We ran DFT (PBEsol) on Cs₂KCrBrCl₅ in I4mm and found that its net magnetic moment is 0.30 μB/atom.

We ran DFT-LDA on CrAu₃ in Pm3̄m (spins 120° spiral) and found that its density of states within about 0.4 eV of the Fermi level is 0.488 states/eV per atom, its largest spin moment on one atom is 3.555 μB and its energy relative to the parallel start is 29.03 meV per Cr atom.

When V₃Nb₃Ge₂Si in P6̄2m (spins ferromagnetic) is calculated with DFT (r2SCAN), the computed band gap is 0.00 eV.

We ran MS-B86bl on NbPt in P4/nmm (on the lattice of NbCu) and found that its density of states within about 0.2 eV of the Fermi level is 0.611 states/eV per atom.

We ran vdW-DF2 on Cd6HgTe7 in R3m (remark: doubtful: it includes the strain energy of another functional's geometry) and found that its formation energy is -0.33 eV/atom.

As measured, unstrained BeTe (F-43m) has a band gap of 2.8 eV. We ran hybrid DFT (HSE06) on zinc-blende BeTe (+0.8% biaxial strain in the (111) plane) and found that its computed band gap is 2.63 eV.

We ran LAK on ordered PbS₀.₄Se₀.₂Te₀.₄ in I4mm (+0.8% biaxial strain in the (110) plane) and found that its computed band gap is 1.13 eV.

When Zr₅Zn₄Al in P4/mmm is calculated with WC (remark: doubtful: it relaxed to a cell whose proportions differ from the given one's by over 8%), the volume is 18.0 Å³/atom.

When NaScTe₂ in R3̄m is calculated with hybrid DFT (HSE06), the volume is 28.9 Å³/atom.

We ran HISS on CaFeIrGe₂ in I4̄m2 (-0.75% biaxial strain in the (100) plane) and found that its net magnetic moment is 0.67 μB/atom.

In experiments on CaFeSi2O6 (C2/c), a = 9.845, b = 9.029, c = 5.245 Å (single crystal, 298 K, single-crystal X-ray diffraction, on the paper's own axes). In experiments on CaFeSi2O6 (hedenbergite, C2/c), the density is 3.657 g/cm³ (single crystal, 298 K). When hedenbergite (CaFeSi₂O₆) (spins ferromagnetic) is calculated with DFT (r2SCAN) (remark: doubtful: the run may have ended in a false, metastable or unconverged electronic or spin state), the lattice constant a is 9.941 Å, the lattice constant b is 8.874 Å, the lattice constant c is 5.202 Å, the density is 3.699 g/cm³ and the β of the conventional cell is 103.9 °.

We ran DFT (r2SCAN) on ordered TiW₀.₅Mo₀.₅Co₄ in P3m1 (remark: doubtful) and found that its density of states within about 0.4 eV of the Fermi level is 1.091 states/eV per atom, its spin polarisation near the Fermi level is -35.25 % and its largest spin moment on one atom is 1.777 μB.

We ran DFT (PBEsol) on RaSrSTe in R3m and found that its mean electron effective mass is 0.40 m_e.

We ran PET-OMAD-S (machine-learned potential) on MgSnBi₂ in I4̄2d (remark: without LO-TO splitting) and found that its highest zone-center phonon frequency is 232 cm-1.

When Ti₄NbCo₅ in P4/mmm (at 8 GPa) is calculated with DFT (r2SCAN), the spin polarisation near the Fermi level is 36.17 %.

We ran TASK on ordered Ge₁.₅Si₁.₅C in Pmm2 and found that its median energy of the optical transitions is 5.178 eV.

We ran PET-OMat-S (machine-learned potential) on ordered Ba₃Si₀.₅Ge₀.₅O in I4̄2m (+3% uniaxial strain along [110]) and found that its energy relative to the unstrained cell is 4.203 meV/atom and its uniaxial stress, positive in tension is 1.366 GPa.

When Rh₄Co₅Ni in P6̄m2 is calculated with DFT (PBEsol), the volume is 11.9 Å³/atom.

We ran hybrid DFT (HSE06) on SrCdTi₂N₄ in P4mm and found that its computed smallest direct gap is 1.494 eV.

We ran SevenNet-l3i5 (machine-learned potential) on Sr₃In₄O₉ in R32 and found that its formation energy is -1.99 eV/atom.

When Nb₂Ti₃N₅ in P6̄m2 is calculated with DFT (r2SCAN), the computed band gap is 0.00 eV.

We ran DFT (PBEsol) on RbLiPtF₆ in P312 (remark: doubtful) and found that its hole mass (harmonic mean over directions) is 6.659 m_e.

When CdGeN2 in R-3m is calculated with DFT-LDA (remark: doubtful: it includes the strain energy of another functional's geometry), the formation energy is 0.67 eV/atom.

We ran DFT (r2SCAN) on Ru₅CuAl₆ in Cmmm and found that its volume is 13.2 Å³/atom.

When NiWO4 in P2/c (spins parallel) is calculated with DFT (PBEsol), the net magnetic moment is 0.33 μB/atom.

We ran DFT (PBEsol) on InCuAl₂O₄ in P6̄m2 (-1.5% uniaxial strain along [11-20]) and found that its lowest optical phonon at the zone centre (negative if imaginary) is 57.93 cm⁻¹.

We ran SevenNet-0 (machine-learned potential) on PtAu₂AgIn₂ in R3m (at 4.5 GPa) and found that its volume is 21.0 Å³/atom.

Experiment gives unstrained CdCN2 (R-3m) a = 3.532, c = 14.555 Å (diffraction). When CdCN₂ in R3̄m (-1.6% biaxial strain in the (0001) plane) is calculated with hybrid DFT (HSE06), the lattice constant a is 3.520 Å, the lattice constant c is 14.67 Å, the density is 4.824 g/cm³, the mean distance to the nearest neighbour is 1.511 Å, the shortest distance from N to its first shell of neighbours is 1.224 Å and the longest distance from N to its first shell of neighbours is 1.224 Å.

When Ti2Pt6B in Fm-3m (on the lattice of Ti2Co6B) is calculated with DFT (r2SCAN), the reflectance at 589 nm is 48.24 %, the refractive index at 589 nm is 3.866, the extinction coefficient at 589 nm is 2.490, the refractive index at 193 nm is 1.516 and the extinction coefficient at 193 nm is 2.603.

We ran DFT (r2SCAN) on Ba₃HfZr₂As₆ in C2/m (on the lattice of Ba3HfZr2P6) and found that its elastic Debye temperature is 300.0 K.

We ran PBEsol+SOC on Sc₄TiCd₅ in P4/mmm and found that its net magnetic moment is 0.12 μB/atom.

When K₂ZrTaN₆ in Fm3̄m is calculated with DFT (r2SCAN), the formation energy is 0.19 eV/atom.